Computed values

[GW (G₀W₀@HSE06)] Ag2CdSnSe4 (#121): calculated bandgap energy = 1.11 eV
[GW (G₀W₀@r2SCAN)] stannite-type Cu2HgGeS4: calculated bandgap energy = 0.87 eV [measured: Cu2HgGeS4 (high-temperature orthorhombic, Pmn21): band gap = 1.6 eV]
[GW (G₀W₀@HSE06)] CuGa3As2Se2 (#115): calculated bandgap energy = 1.27 eV
[HSE] Ni0.125Zn0.875O (#186), disordered solid solution: calculated bandgap energy = 2.12 eV
[GW (G₀W₀@r2SCAN)] CuSiAsS (#160): calculated bandgap energy = 1.12 eV
[G₀W₀@HSE06] chalcopyrite copper indium sulfide, at the r2SCAN geometry: calculated bandgap energy = 1.48 eV [measured: band gap = 1.53 eV (chalcopyrite, 300 K)]
[HSE] Ba2YbTaO6 (R-3): calculated bandgap energy = 4.92 eV
[HSE] Ca2RuO4 (Cmce): calculated bandgap energy = 0.13 eV
[GW (G₀W₀@r2SCAN)] Y3CuGeS7 (#173): calculated bandgap energy = 3.14 eV [measured: band gap = 2.12 eV (hexagonal, approximate)]
[HSE] Li4MgMnO6 (#5): calculated bandgap energy = 0.17 eV
[G₀W₀@PBE] cubic silver(I) molybdate, at the r2SCAN geometry: calculated bandgap energy = 3.65 eV [measured: optical gap = 3.38 eV (the highest of five samples, the lowest being 3.30 eV, at an unstated temperature, by diffuse reflectance, on a powder)]
[HSE] Rb6I5 (C2/m): calculated bandgap energy = 0.63 eV
[r²SCAN] Fe3CoPd12 (#123): calculated bandgap energy = 0.00 eV
[GW (G₀W₀@r2SCAN)] Cu2ZnSnS4 (P-42c): calculated bandgap energy = 1.17 eV
[r²SCAN] Ba3Sr2Ag (#71): calculated bandgap energy = 0.00 eV
[HSE] Li2MgPaS4 (I-4m2): calculated bandgap energy = 1.71 eV
[HSE] CaAlF6 (#225): calculated bandgap energy = 0.77 eV
[HSE] Tl2Ni(SeO3)2 (C2/m): calculated bandgap energy = 2.68 eV
[G₀W₀@r2SCAN, plus r2SCAN's shift by spin-orbit coupling] Sr3Cu2Sc2O5S2 (#139), at the r2SCAN geometry: calculated bandgap energy = 3.31 eV [measured: band gap = 3.14 eV (undoped)]
[G₀W₀@HSE06] NaBa2Cu3S5 (#12), at the r2SCAN geometry: calculated bandgap energy = 2.30 eV
[G₀W₀@r2SCAN, plus r2SCAN's shift by spin-orbit coupling] pyrite-type OsS2 (Pa-3), on the r2SCAN structure: calculated bandgap energy = 0.41 eV [measured: optical gap = 2.0 eV (298 K)]
[HSE] Ba3LaRh2O9 (#164): calculated bandgap energy = 0.49 eV
[G₀W₀@PBE] zircon-type yttrium orthovanadate, at the r2SCAN geometry: calculated bandgap energy = 4.96 eV [measured: band gap = 3.8 eV]
[GW (G₀W₀@r2SCAN)] stillwellite-type LaSiBO5 (#144): calculated bandgap energy = 8.34 eV
[GW (G₀W₀@HSE06)] Cu2CdSnSe3S (#8): calculated bandgap energy = 0.97 eV
[GW (G₀W₀@r2SCAN)] Mg3HfTi2N6 (C2/m): calculated bandgap energy = 1.48 eV
[G₀W₀@HSE06] sulvanite (Cu3VS4), at the r2SCAN geometry: calculated bandgap energy = 2.18 eV [measured: band gap = 1.3 eV (infrared absorption edge)]
[G₀W₀@r2SCAN] DyNiSb (#216), at the r2SCAN geometry (remark: 4f levels left out): calculated bandgap energy = 0.57 eV [measured: band gap = 0.13 eV (quoted experiment)]
[HSE] Zn0.25Mn0.75S (F-43m), random alloy: calculated bandgap energy = 3.43 eV
[G₀W₀@r2SCAN, plus r2SCAN's shift by spin-orbit coupling] platinum diselenide (#164), at the r2SCAN geometry: calculated bandgap energy = 0.81 eV [measured: PtSe2 (1T, P-3m1): band gap = 0.62 eV (film, bilayer, scanning tunneling spectroscopy)]
[HSE] Rb3Ag2NiF9 (#164): calculated bandgap energy = 0.31 eV
[HSE] TlCr2SnO8 (#12): calculated bandgap energy = 0.25 eV